Computed values

| Compound | Symmetry | Case | Method | Cell volume per atom [A^3/atom] | experimental value |
|---|---|---|---|---|---|
| Ga2AlN3 | No. 156 | - | PET-OMat-S (machine-learned potential) | 11.4 | - |
| CdHgZnSe3 | No. 44 | - | Stillinger-Weber (force field) | 26.1 | - |
| Hf2TiMoSi4 | No. 47 | at p = 12 GPa | r2SCAN meta-GGA | 14.7 | - |
| HfSn3O8 | No. 25 | - | CHGNet 0.3.0 (machine-learned potential) | 11.8 | - |
| HgZn5S4Se2 | No. 8 | (001) plane strained biaxially by +1% | DFT (PBE) | 22.6 | - |
| Au3Ag3In2 | No. 187 | - | DFT (PBEsol) | 17.9 | - |
| wurtzite boron phosphide | No. 186 | - | GFN1-xTB (tight binding) | 12.0 | BP (F-43m): volume = 11.68 Å³/atom (diffraction) |
| Ga4N2PAs | I-42m | +1% biaxial strain in the (110) plane | PET-MAD-S 1.6 (machine-learned potential) | 16.2 | - |